* Mn2MoO6 [#13]: r2SCAN+U site magnetic moment (max.) 4.09 μ_B, magnetisation μ0M 0.90 T, FM stabilisation energy against the most favourable competing order 1 meV per magnetic atom
* NaSr3Ti2V2N8 [#99]: r²SCAN site magnetic moment (max.) 0.42 μ_B, magnetisation μ0M 0.00 T, FM stabilisation energy against the most favourable competing order -10 meV per magnetic atom
* NiCr2GeO6 [Pnma]: r2SCAN+U site magnetic moment (max.) 2.31 μ_B, magnetisation μ0M 0.00 T, FM stabilisation energy against the most favourable competing order -34 meV per magnetic atom
* MnSnS2 [#31]: r2SCAN+rVV10 site magnetic moment (max.) 4.10 μ_B, magnetisation μ0M 0.00 T, FM stabilisation energy against the most favourable competing order -218 meV per magnetic atom
* IrV2O5 [P1]: r2SCAN+U site magnetic moment (max.) 1.53 μ_B, magnetisation μ0M 0.55 T, FM stabilisation energy against the most favourable competing order 13 meV per magnetic atom
* MnFe2IrO6 [#33]: r2SCAN+U site magnetic moment (max.) 3.79 μ_B, magnetisation μ0M 0.00 T, FM stabilisation energy against the most favourable competing order -142 meV per magnetic atom
* TiGeMoO6 [#33]: r2SCAN+U site magnetic moment (max.) 1.07 μ_B, magnetisation μ0M 0.00 T, FM stabilisation energy against the most favourable competing order -75 meV per magnetic atom
* V3Fe4Ga [#229]: r²SCAN site magnetic moment (max.) 2.52 μ_B, magnetisation μ0M 0.62 T, abs(P(EF)) 12 %
* Ba3SrO3 [#11]: r²SCAN (remark: the magnetic order is undecided) site magnetic moment (max.) 0.07 μ_B, magnetisation μ0M 0.02 T, abs(P(EF)) 11 %
* Cs2TlNiCl6 [P4/mmm]: r2SCAN+rVV10 site magnetic moment (max.) 1.51 μ_B, magnetisation μ0M 0.00 T, FM stabilisation energy against the most favourable competing order -58 meV per magnetic atom
* CoTi2WN5 [#8]: HSE site magnetic moment (max.) 2.11 μ_B, magnetisation μ0M 0.00 T, FM stabilisation energy against the most favourable competing order -49 meV per magnetic atom
* VRhGa2 [#123]: r²SCAN site magnetic moment (max.) 1.16 μ_B, magnetisation μ0M 0.00 T, abs(P(EF)) 0.00 %, FM stabilisation energy against the most favourable competing order -10 meV per magnetic atom
* Mn3SiBi2 [#2]: r2SCAN+rVV10 site magnetic moment (max.) 3.58 μ_B, magnetisation μ0M 0.14 T, abs(P(EF)) 49 %, FM stabilisation energy against the most favourable competing order -168 meV per magnetic atom
* VMnIn2 [#123]: r²SCAN site magnetic moment (max.) 4.09 μ_B, magnetisation μ0M 0.00 T, abs(P(EF)) 0.00 %, FM stabilisation energy against the most favourable competing order -172 meV per magnetic atom
* Ga3CrTe6 [#162]: HSE06+D3 site magnetic moment (max.) 3.30 μ_B, magnetisation μ0M 0.00 T, FM stabilisation energy against the most favourable competing order -1 meV per magnetic atom
* LaNiInRuO6 [#77]: r2SCAN+U site magnetic moment (max.) 1.67 μ_B, magnetisation μ0M 0.00 T, FM stabilisation energy against the most favourable competing order -16 meV per magnetic atom
* K2ReCl2F4 [#62]: r²SCAN site magnetic moment (max.) 1.41 μ_B, magnetisation μ0M 0.00 T, FM stabilisation energy against the most favourable competing order -1 meV per magnetic atom
* CrSnSeO4 [R-3m]: r2SCAN+U+rVV10 (remark: the magnetic order is undecided) site magnetic moment (max.) 2.45 μ_B, magnetisation μ0M 0.39 T, abs(P(EF)) 1 %, FM stabilisation energy against the most favourable competing order 0.0 meV per magnetic atom
* Fe2CoSi [#63]: GGA-PBEsol (remark: the magnetic order is undecided) site magnetic moment (max.) 1.89 μ_B, magnetisation μ0M 1.22 T, abs(P(EF)) 19 %, FM stabilisation energy against the most favourable competing order 4 meV per magnetic atom; vs observed: Fe2CoSi (F-43m): saturation moment per atom = 1.22 μB (polycrystal, 5 K, SQUID magnetometry at 5 T)
* Fe2Al2Si3 [Pc]: r²SCAN (remark: the magnetic order is undecided) site magnetic moment (max.) 1.55 μ_B, magnetisation μ0M 0.00 T, abs(P(EF)) 0.00 %, FM stabilisation energy against the most favourable competing order -3 meV per magnetic atom
* Ti3VCrMnC [#216]: r²SCAN site magnetic moment (max.) 3.03 μ_B, magnetisation μ0M 0.30 T, abs(P(EF)) 9 %
* Nb2Se5 [#166]: r2SCAN+rVV10 (remark: the magnetic order is undecided) site magnetic moment (max.) 0.25 μ_B, magnetisation μ0M 0.03 T, abs(P(EF)) 3 %, FM stabilisation energy against the most favourable competing order 0.0 meV per magnetic atom
* CuZn2(PO4)2 [#108]: r²SCAN site magnetic moment (max.) 0.69 μ_B, magnetisation μ0M 0.00 T, FM stabilisation energy against the most favourable competing order -40 meV per magnetic atom
* Sr2YMnO5 [#63]: r2SCAN+U (remark: the magnetic order is undecided) site magnetic moment (max.) 3.29 μ_B, magnetisation μ0M 0.34 T, FM stabilisation energy against the most favourable competing order 0.0 meV per magnetic atom
* Sr2CuNiCoFeN4 [#3]: r²SCAN site magnetic moment (max.) 2.93 μ_B, magnetisation μ0M 0.00 T, abs(P(EF)) 100 %, FM stabilisation energy against the most favourable competing order -148 meV per magnetic atom
* Ni2PdF6 [#136]: r2SCAN+U site magnetic moment (max.) 1.74 μ_B, magnetisation μ0M 0.00 T, FM stabilisation energy against the most favourable competing order -33 meV per magnetic atom
* Gd2PdAuSe5 [#115]: r2SCAN+rVV10 (remark: the magnetic order is undecided) site magnetic moment (max.) 7.01 μ_B, magnetisation μ0M 0.00 T, abs(P(EF)) 0.00 %, FM stabilisation energy against the most favourable competing order -2 meV per magnetic atom
* CaNdNi6 [#160]: r²SCAN (remark: 4f moments left out; the magnetic order is undecided) site magnetic moment (max.) 0.49 μ_B, magnetisation μ0M 0.15 T, abs(P(EF)) 36 %
* K5Fe7O13 [#196]: r2SCAN+U site magnetic moment (max.) 3.69 μ_B, magnetisation μ0M 0.13 T, FM stabilisation energy against the most favourable competing order -257 meV per magnetic atom
* CuIr2O6 [#136]: r2SCAN+U+rVV10 site magnetic moment (max.) 0.74 μ_B, magnetisation μ0M 0.00 T, abs(P(EF)) 0.00 %, FM stabilisation energy against the most favourable competing order -22 meV per magnetic atom
* Co7Pt2B [#63]: r²SCAN site magnetic moment (max.) 2.05 μ_B, magnetisation μ0M 1.37 T, abs(P(EF)) 54 %, FM stabilisation energy against the most favourable competing order 31 meV per magnetic atom
* TiTa4Se2S6 [#194]: r2SCAN+rVV10 site magnetic moment (max.) 0.61 μ_B, magnetisation μ0M 0.00 T, abs(P(EF)) 0.00 %, FM stabilisation energy against the most favourable competing order -7 meV per magnetic atom